Computed values

Compound, Symmetry, System, Method, Remark, Result, lab value
ScTaC2, R3m, -, PBEsol, -, ρ_0λ within the basal plane 36.57 10⁻¹⁶ Ω m²; ρ_0λ along c 28.73 10⁻¹⁶ Ω m², -
3R-GaSe, -, uniaxially strained by +0.8% along [11̄00], rev-vdW-DF2, -, mean atomic volume 25.1 Å³/atom, unstrained GaSe (P63/mmc): volume = 24.13 Å³/atom (diffraction)
CdAs₂, "I4₁22, tetragonal", biaxially strained by -1.5% in the (110) plane, PBEsol, -, mean atomic volume 24.2 Å³/atom, -
Tl4InP3S3, Pmm2, -, PBEsol+D3(BJ), doubtful: it includes the strain energy of another functional's geometry, enthalpy of mixing ΔH_mix from the Pmm2 end members In₅P₃S₃ and Tl₅P₃S₃ 9.226 meV per atom, -